{"compound": "BaSrNiO3", "space_group": "Imm2", "system": "at 3 GPa", "method": "PBEsol", "lattice constant a [Å]": 3.713, "lattice constant b [Å]": 3.808, "lattice constant c [Å]": 12.56, "density [g/cm³]": 6.200, "mean distance to the nearest neighbour [Å]": 2.113, "mean distance from the Ni site to its 4 nearest neighbours [Å]": 1.903}
{"compound": "TaMoS2Se2", "space_group": "P3m1", "method": "PBE+D3(BJ)", "lattice constant a [Å]": 3.290, "lattice constant c [Å]": 24.66, "density [g/cm³]": 7.169, "mean distance to the nearest neighbour [Å]": 2.476}
{"compound": "Mo3Sb7", "space_group": "Im-3m", "method": "PBE", "lattice constant a [Å]": 9.666, "density [g/cm³]": 8.387, "mean distance to the nearest neighbour [Å]": 2.827, "shortest distance from Mo to its first shell of neighbours [Å]": 2.814, "longest distance from Mo to its first shell of neighbours [Å]": 3.047, "experiment": "a = 9.569 Å (cubic Ir3Ge7-type, 300 K, powder X-ray diffraction)"}
{"compound": "nickel germanide Ni5Ge3", "space_group": "C2/c", "system": "at a pressure of 15 GPa", "method": "PBEsol", "lattice constant a [Å]": 10.44, "lattice constant b [Å]": 6.513, "lattice constant c [Å]": 6.123, "density [g/cm³]": 9.488, "mean distance to the nearest neighbour [Å]": 2.317, "shortest distance from Ge to its first shell of neighbours [Å]": 2.291}
{"compound": "lead hafnium tantalum selenide PbHfTa2Se8", "space_group": "Cm", "method": "PBEsol", "remark": "doubtful", "lattice constant a [Å]": 18.87}
{"compound": "lithium cadmium cobalt fluoride LiCdCoF6", "space_group": "P-31c", "system": "ferromagnetic configuration", "method": "PBE", "lattice constant a [Å]": 5.166, "lattice constant c [Å]": 9.703, "density [g/cm³]": 4.328, "mean distance to the nearest neighbour [Å]": 1.988, "experiment": "LiCdCoF6 (LiCaAlF6 type, P-31c): a = 5.086 Å"}
{"compound": "ZnGaS2Cl", "space_group": "P2/m", "method": "PBE", "lattice constant a [Å]": 4.129, "lattice constant b [Å]": 3.523, "lattice constant c [Å]": 7.423, "density [g/cm³]": 3.670, "mean distance to the nearest neighbour [Å]": 2.409, "β of the conventional cell [°]": 100.5}
{"compound": "Ge2SiN4", "space_group": "Pm", "system": "+1% biaxial strain in the (001) plane", "method": "PBEsol", "lattice constant a [Å]": 7.983, "lattice constant b [Å]": 3.053, "lattice constant c [Å]": 7.881, "density [g/cm³]": 4.599, "mean distance to the nearest neighbour [Å]": 1.791, "shortest distance from N to its first shell of neighbours [Å]": 1.738}
{"compound": "ordered W0.25Mo0.75Te2", "space_group": "Imm2", "system": "+1% biaxial strain parallel to (010)", "method": "rev-vdW-DF2", "lattice constant a [Å]": 3.570, "lattice constant b [Å]": 27.99, "lattice constant c [Å]": 6.184, "density [g/cm³]": 8.020, "mean distance to the nearest neighbour [Å]": 2.739, "shortest distance from Mo to its first shell of neighbours [Å]": 2.738}
{"compound": "iron cobalt boride FeCoB", "space_group": "Ima2", "system": "-1% biaxial strain parallel to (001)", "method": "PBE", "lattice constant a [Å]": 4.170, "lattice constant b [Å]": 5.000, "lattice constant c [Å]": 5.083, "density [g/cm³]": 7.870, "mean distance to the nearest neighbour [Å]": 2.126, "shortest distance from Fe to its first shell of neighbours [Å]": 2.153}
{"compound": "Mo1 O3 S6 W2", "space_group": "Cmmm", "system": "at a pressure of 3 GPa", "method": "PBEsol", "lattice constant a [Å]": 9.001, "lattice constant b [Å]": 15.60, "lattice constant c [Å]": 3.748, "density [g/cm³]": 4.444, "mean distance to the nearest neighbour [Å]": 2.098, "shortest distance from O to its first shell of neighbours [Å]": 1.874}
{"compound": "hafnium tungsten sulfide HfWS5", "space_group": "I4mm", "system": "at a pressure of 1 GPa", "method": "PBE", "lattice constant a [Å]": 6.504, "lattice constant c [Å]": 11.37, "density [g/cm³]": 3.610, "mean distance to the nearest neighbour [Å]": 2.284, "shortest distance from S to its first shell of neighbours [Å]": 2.206, "longest distance from S to its first shell of neighbours [Å]": 2.430}
{"compound": "ordered Sn0.5Si0.5O2", "space_group": "I41md", "system": "+2.4% biaxial strain parallel to (001)", "method": "r2SCAN", "lattice constant a [Å]": 6.524, "lattice constant c [Å]": 5.832, "density [g/cm³]": 5.640, "mean distance to the nearest neighbour [Å]": 1.810, "shortest distance from Sn to its first shell of neighbours [Å]": 2.032, "longest distance from Sn to its first shell of neighbours [Å]": 2.059}
{"compound": "cadmium zinc niobium sulfide CdZnNb2S7", "space_group": "C2", "system": "+0.75% biaxial strain parallel to (001)", "method": "PBEsol", "lattice constant a [Å]": 7.518, "lattice constant b [Å]": 10.84, "lattice constant c [Å]": 6.363, "density [g/cm³]": 3.808, "mean distance to the nearest neighbour [Å]": 2.290, "shortest distance from S to its first shell of neighbours [Å]": 2.200}
{"compound": "MgZn3O4", "space_group": "P3m1", "method": "PBEsol", "lattice constant a [Å]": 3.251, "lattice constant c [Å]": 10.37, "density [g/cm³]": 4.978, "mean distance to the nearest neighbour [Å]": 1.973, "shortest distance from O to its first shell of neighbours [Å]": 1.962, "longest distance from O to its first shell of neighbours [Å]": 1.986}
{"compound": "W2As3", "space_group": "C2/m", "system": "+0.8% uniaxial strain along [100]", "method": "PBE", "lattice constant a [Å]": 13.59, "lattice constant b [Å]": 3.295, "lattice constant c [Å]": 9.725, "density [g/cm³]": 11.05, "mean distance to the nearest neighbour [Å]": 2.543, "shortest distance from W to its first shell of neighbours [Å]": 2.546, "experiment": "W2As3 (C2/m): a = 13.322, b = 3.277, c = 9.593 Å (295 K, powder XRD, on the paper's own axes)"}